At the PBEsol level, A15 Mo3Ir (under uniaxial strain of +1% in the [111] direction) (remark: without LO-TO splitting) shows an ω_max(Γ) of 283 cm⁻¹.

At the PET-OMat-S (machine-learned potential) level, orthorhombic Y3TiN4 (Cmmm) (remark: without LO-TO splitting) shows an ω_max(Γ) of 606 cm⁻¹.

At the r2SCAN level, Hg2SSe (Pmc21) (remark: without LO-TO splitting) shows an ω_max(Γ) of 256 cm⁻¹.

Experiment gives NiTiO3 (R-3) a highest zone-centre phonon of 705 cm⁻¹ (powder, Raman spectroscopy). At the PET-OMat-S (machine-learned potential) level, ilmenite nickel(II) titanate (R-3) (remark: not the ground state; without LO-TO splitting) shows an ω_max(Γ) of 682 cm⁻¹.

At the SevenNet-0 (machine-learned potential) level, AgCdAlS3 (Cm) (remark: without LO-TO splitting) shows an ω_max(Γ) of 436 cm⁻¹.

According to r2SCAN, cubic SrYIr4 (F-43m) (remark: without LO-TO splitting) has an ω_max(Γ) of 202 cm⁻¹.

According to Stillinger-Weber (force field), monoclinic HgZn3S2Se2 (Pm) (remark: without LO-TO splitting) has an ω_max(Γ) of 435 cm⁻¹.

According to PBEsol, tetragonal La2PSb (P4/mmm) (in the La2AsSb lattice) (remark: without LO-TO splitting) has an ω_max(Γ) of 160 cm⁻¹.